## alpha-Li3BN2
r2SCAN+rVV10 results
calculated band gap: 4.0 eV

## Na2O2 in Immm, #71
HSE06 results
calculated band gap: 3.9 eV

## Pd2Sb in Cmc2_1, #36
r2SCAN+rVV10 results
calculated band gap: 0.0 eV

## NaBiTe2 in R-3m, #166
HSE06 results
calculated band gap: 1.6 eV

## Ag2BeGeSe4 in I-4, #82
G0W0 with spin-orbit coupling results
calculated band gap: 1.8 eV

## TiSn9O20 in C2/m
HSE06 results
calculated band gap: 3.2 eV

## Pt3SiC32S16F48 in P-1, #2
HSE06 results
calculated band gap: 1.2 eV

## Rb24La7ReSb16O48 in Cm
HSE06 results
calculated band gap: 1.4 eV

## TaNb3V4O20 in Pm
HSE06 results
calculated band gap: 3.3 eV

## Ca3Ga2P4 in C2/c, #15
HSE06 results
calculated band gap: 1.7 eV

## Sr4CoTaO8 in Cmmm
HSE06 results
calculated band gap: 3.9 eV

## In2SnTe in I-42d, #122
HSE06 results
calculated band gap: 0.2 eV

## Hf15ReO32 in Cm, #8
HSE06 results
calculated band gap: 2.7 eV

## SrCa3V12O32 in C2/m, #12
HSE06 results
calculated band gap: 2.4 eV

## Tl2MgSe2 in R-3m
G0W0 with spin-orbit coupling results
calculated band gap: 0.9 eV

## Ba3Mg8V(PO4)8 in P-3, #147
r2SCAN0 results
calculated band gap: 4.7 eV

## PbY2Te4 in P2/m, #10
HSE06 results
calculated band gap: 1.7 eV

## AgSn11O24 in P2/m, #10
HSE06 results
calculated band gap: 1.1 eV

## K3TaS4 in Pnma, #62
HSE06 results
calculated band gap: 3.7 eV

## Ba3Bi2O in Cmcm, #63
r2SCAN+rVV10 results
calculated band gap: 0.0 eV

## Sr16Nb7AsO24N8 in Amm2, #38
G0W0 with spin-orbit coupling results
calculated band gap: 1.8 eV

## TlScS2 in P63/mmc
HSE06 results
calculated band gap: 1.4 eV
experiment: band gap = 1.51 eV (optical)

## Hf2Zn3Al3 in P4mm, #99
r²SCAN results
calculated band gap: 0.0 eV

## Li12AuPa3Se16 in C2, #5
r2SCANh results
calculated band gap: 1.2 eV

## LaTl2Bi2 in Cmcm
HSE06 with spin-orbit coupling results
calculated band gap: 0.0 eV

## Ca23PdZr4O32 in Cmmm, #65
r2SCAN0 results
calculated band gap: 4.3 eV

## SmLuO3 in Pnma
HSE06 results
remark: 4f levels left out
calculated band gap: 6.2 eV

## SrLaInO4 in Pca2_1, #29
HSE06 results
calculated band gap: 4.3 eV

## NiSnO3 in R-3, #148
HSE06 results
calculated band gap: 3.5 eV

## SrGe4O9 in P321, #150
HSEsol results
calculated band gap: 5.4 eV

## Na2ReO3 in P6_3/mcm, #193
HSE06 results
calculated band gap: 3.0 eV

## GaTeBr in Pnnm, #58
HSE06 results
calculated band gap: 2.9 eV